CdO4V2 (space group Fd-3m, no. 227) was studied in PBEsol (remark: not the ground state), where its highest spin magnetic moment among all atomic sites equals 1.605 μB. Measurements on CdO4V2 (I41/amd) find an ordered moment of 1.19 μB (powder, for V). Within PBEsol, CaGe4O9 (space group C2) (+1% biaxial strain in the (010) plane) is found to have a softest optical mode frequency at q = 0 (negative if unstable) of 88.53 cm-1, an average electronic part of the relative permittivity of 3.608 and a long-wavelength refractive index n∞ averaged over polarisation directions of 1.900. Within LDA, C3MoSiTa (space group P3m1, no. 156) (remark: doubtful: it includes the strain energy of another functional's geometry) is found to have a ΔEf of 0.2 eV/atom. SeTe2Zn3 (space group Immm, no. 71) was studied in PBEsol, where its atomic volume equals 21 A^3/atom.